DFT results

## CuAl2O4 (Fd-3m), +1% uniaxial strain along [001]
r²SCAN results
DOS within ~0.4 eV of EF: 0.398 states/eV per atom
electron spin polarization in an energy window around EF: -96.87 %
highest spin moment of any atom: 0.668 μB
total energy per atom referenced to zero strain: -0.802 meV/atom
uniaxial stress (tension positive): -0.830 GPa

## lanthanum oxide (La3O8) (P-62m, No. 189)
LDA+U results
cell volume per atom: 17 Å³ per atom

## copper tin molybdenum sulfide (Cu6SnMoS8) (F-43m, No. 216), P = 6 GPa
GGA-PBEsol results
cell volume per atom: 18 Å³ per atom

## ordered Mg0.25Hg0.5Zn0.25Te (Pmm2, No. 25), -2% uniaxial strain parallel to [001]
B3LYP results
calculated Eg^dir: 1.431 eV

## Hf7Ni6 (R-3m)
SevenNet-l3i5 (machine-learned potential) results
Hill-averaged shear modulus GH: 22.00 GPa
Young's modulus E in the Hill approximation: 62.49 GPa
elastic constant C11: 196.2 GPa
elastic constant C12: 100.5 GPa
elastic constant C13: 92.67 GPa
elastic constant C33: 216.4 GPa

## AuCu3-type YPd3, constrained to the NpPd3 lattice
GGA-PBEsol results
DOS within ~0.4 eV of EF: 0.621 states/eV per atom

## carbon (C) (R-3m, No. 166)
GFN1-xTB (tight binding) results
cell volume per atom: 9 Å³ per atom
observed: C (Fd-3m): volume 5.67 Å³/atom (323 K, diffraction)

## Pb2MgSe3 (Immm), +1% biaxial strain in the (001) plane
EV93 results
directionally averaged hole effective mass (harmonic mean): 0.239 m_0

## BaAg2GeSe4 (I-42m, No. 121), constrained to the BaAg2SiSe4 lattice
HSE results
calculated Eg^dir: 1.442 eV
observed: unstrained BaAg2GeSe4 (orthorhombic, I222): band gap 1.57 eV

## La2Bi4O9 (C2)
HSE12s results
calculated Eg^dir: 2.602 eV

## barium gold hafnium sulfide (BaAu2HfS4) (I222, No. 23)
GGA-PBEsol results
calculated Eg^dir: 1.322 eV

## KRuO3 (R-3), +4.5% biaxial strain in the (0001) plane, other dimensions held
PBEsol+DMFT results
maximum dynamically screened moment of a d shell in the paramagnetic state: 0.441 μB
largest unscreened (instantaneous) d-shell local moment: 1.774 μB
effective mass enhancement: 1.419